First-principles data

Formula  Symmetry  experiment  Theory  Longitudinal speed of sound [km/s]  Transverse speed of sound [km/s]  Debye temperature [K]
rock-salt rubidium bromide  Fm$\bar{3}$m, cubic  longitudinal speed of sound 2.585 km/s (rock salt, single crystal, 295 K, Hill average of single-crystal constants, ultrasonic pulse), transverse speed of sound 1.403 km/s (isotropic speed), Debye temperature 130 K (calorimetric, fit at T near theta/2)  r2SCAN+D3  2.72  1.47  133
iron pyrite (FeS$_{2}$)  -  longitudinal speed of sound 8.4 km/s (pyrite), transverse speed of sound 5.45 km/s (pyrite), Debye temperature 630 K (representative value)  MS2  8.13  5.32  728
LaTi$_{2}$Al$_{20}$  Fd$\bar{3}$m, cubic  -  PBE+D3  7.43  4.54  582
body-centered cubic niobium  -  longitudinal speed of sound 4.92 km/s (polycrystal, 293 K), transverse speed of sound 2.1 km/s (polycrystal, 293 K), Debye temperature 276 K (calorimetric, limit T to 0 K)  LDA  4.97  1.60  194
rock-salt zirconium carbide  Fm$\bar{3}$m, cubic  longitudinal speed of sound 8.24 km/s (298 K), Debye temperature 699 K (experimental value quoted from Chang)  MS2  8.39  5.13  718
EuZn2P2  P-3m1  -  BLYP  4.42  2.62  311
Y$_{2}$Fe$_{14}$B  P4$_{2}$/mnm, tetragonal  Debye temperature 429 K (298 K)  revPBE+D3  5.79  3.27  462
layered perovskite Sr2RuO4  I4/mmm  Debye temperature 414 K (polycrystal, calorimetric)  rev-vdW-DF2  6.29  3.34  464
In (indium)  I4/mmm, tetragonal  longitudinal speed of sound 2.56 km/s (polycrystal, 293 K), transverse speed of sound 0.91 km/s, Debye temperature 109 K (tetragonal, approximate)  r2SCAN  2.61  0.889  90.5
beta-gallium(II) sulfide  P6$_{3}$/mmc, hexagonal  Debye temperature 215 K (hexagonal)  LDA  4.03  2.35  256
pyrite-type platinum diarsenide  -  Debye temperature 325 K (approximate)  BEEF-vdW  4.70  2.76  339
fcc calcium  -  longitudinal speed of sound 4180 m/s, or 4.18 km/s (α (Cu type, fcc)), transverse speed of sound 2.49 km/s, Debye temperature 230 K (compiled low-temperature limit)  OFR2  4.48  2.47  227
CeB$_{6}$ (cerium hexaboride)  Pm$\bar{3}$m, cubic  Debye temperature 381 K (298 K, from elastic constants, derived from measured elastic constants)  BEEF-vdW  8.32  5.11  755
GdAgGe  P$\bar{6}$2m, hexagonal  -  revPBE+D3  4.24  2.46  298
cubic KTO  -  Debye temperature 594 K (cubic perovskite, from elastic constants, low-temperature limit)  r2SCAN  7.49  4.41  618
LaCoGe3  I4mm  -  AM05  4.98  2.84  359